First-principles data

At the PBE0@PBE level, the (100) NaBiSSe surface (Pmn2₁) (thickness t = 6.3 Å) shows a calculated bandgap of 2.55 eV.
At the PBEsol level, the (010) Al₂GaP₂As surface (Imm2) (thickness t = 17.6 Å) shows a calculated bandgap of 0.87 eV.
According to HSE06@PBE, a sheet of Sb₂Ge₃O₉ (P6₃/m) (2L) has a calculated bandgap of 4.78 eV.
According to PBE, a (010) film of SnO₂ (tin(IV) oxide) (approx. thickness 12 Å, S instead of the outermost O) has a calculated bandgap of 0.00 eV.
According to PBE, Hf₅NbC₆ (hafnium niobium carbide) (C2/m) has a calculated bandgap of 0.00 eV.
According to PBE, a (110) film of AlCu (about 8 Å thick) has a calculated bandgap of 0.00 eV.
At the HSE06@PBE level, the (010) Cd₃SeTe₂ surface (Imm2) (thickness t = 13.5 Å) shows a calculated bandgap of 1.73 eV.
Experimentally, TiO2 (Pbcn) has a band gap of 3.18 eV (powder, nanostructure, valence-loss EELS and UV-VIS diffuse reflectance). At the revTPSS level, the (100) titanium(IV) oxide-II surface (thickness t = 9.1 Å) shows a calculated bandgap of 2.55 eV.
At the HSE06@PBE level, Zn2SnO4 (Pbam) shows a calculated bandgap of 3.01 eV.
At the LDA level, a sheet of BiSbSe₃ (R3m) (3L) shows a calculated bandgap of 0.22 eV.
At the HSE06 level, AlIn₂P₂As (Cm) shows a calculated bandgap of 1.90 eV.
According to PBEsol+D3(BJ), the (100) surface of Al2BN3 (Cmc21) (13.4 Å film) has a calculated bandgap of 2.99 eV.
At the r2SCAN level, Cd₃ZnTe₃S (R3m) shows a calculated bandgap of 1.09 eV.
As measured, bulk TaSi2 (P6422) has a band gap of 0 eV (a metal, no gap). At the PBE level, the (0001) C40 tantalum disilicide surface (P6₄22) (thickness t = 6.6 Å) shows a calculated bandgap of 0.00 eV.
In experiments on WSi2 (hexagonal, P6222), the band gap is 0.4 eV (film, thermal gap from intrinsic region above 800 K, metastable phase, sheet resistivity vs temperature). At the AM05 level, the (001) tetragonal tungsten silicide surface (thickness t = 15.7 Å) shows a calculated bandgap of 0.00 eV.
At the PBE level, a (110) film of Ca-La-Cd compound CaLaCd₂ (approximately 11 Å thick) shows a calculated bandgap of 0.00 eV.
According to PBEsol, Ti6InGa (P-6m2) has a calculated bandgap of 0.00 eV.
At the HSE06@PBE level, the (010) GeSi₂ surface (Imm2) (hydrogen-terminated film, 17.7 Å thick) shows a calculated bandgap of 1.37 eV.
Experiment gives GaTe0.5Se0.5 (alloy, monoclinic, C2/m) a band gap of 1.8 eV (nanostructure, photoluminescence). At the optB86b-vdW level, a sheet of Ga₂TeSe (P3̄m1) (3L) shows a calculated bandgap of 0.79 eV.
Experimentally, Li3Sb (P63/mmc) has a band gap of 1.0 eV (hexagonal, n-type). At the PBE0 level, α-trilithium antimonide shows a calculated bandgap of 1.64 eV.
When bulk KO3Cl (P21/m) is measured, the band gap is 8.0 eV (reflection and photoemission yield spectra). According to r2SCAN, the (100) KO₃Cl surface (Pnma) (thickness t = 6.9 Å) has a calculated bandgap of 6.19 eV.
According to PBE0@PBE, the (001) scheelite-type hafnium germanate surface (thickness t = 7.9 Å) has a calculated bandgap of 6.07 eV.
Experimentally, bulk BN (zincblende, F-43m) has a band gap of 6.2 eV (298 K). According to PW91, the (110) facet of BN (boron nitride) (F4̄3m) (thickness t = 7.7 Å) has a calculated bandgap of 2.49 eV.
At the HSE06@PBE level, a sheet of BiSbSeTe₂ (R3m) (2L) shows a calculated bandgap of 0.66 eV.
At the HSE06 level, the (100) facet of BaTe₃ (barium tritelluride) (P4̄2₁m) (thickness t = 15.8 Å) (remark: doubtful: the k-mesh, or the interpolation on it, may be too coarse) shows a calculated bandgap of 1.41 eV.
According to r2SCAN, Pb2HfZrS6 (Pmc21) has a calculated bandgap of 1.28 eV.
According to PBEsol, the (112̄0) facet of MgCdS₂ (magnesium cadmium sulfide) (R3m) (thickness t = 4.1 Å) has a calculated bandgap of 2.78 eV.
According to PBEsol+D3, the (010) SiGe₂N₄ surface (P2₁/m) (thickness t = 7.6 Å) has a calculated bandgap of 1.03 eV.
At the PBE0@PBE level, a sheet of HfPtS₄ (hafnium platinum sulfide) (P2/m) (2L) shows a calculated bandgap of 2.25 eV.
According to LDA, the (11-20) surface of Cu2InScO4 (P-3m1) (8.1 Å film) has a calculated bandgap of 0.59 eV.
According to HSE06@PBE, the (112̄0) facet of InGaAl₂P₄ (indium gallium aluminum phosphide) (P3m1) (thickness t = 5.9 Å) has a calculated bandgap of 1.84 eV.
At the PBE0@PBE level, the (110) facet of HfSnO₄ (hafnium tin oxide) (I4₁/amd) (thickness t = 9.6 Å) shows a calculated bandgap of 4.28 eV.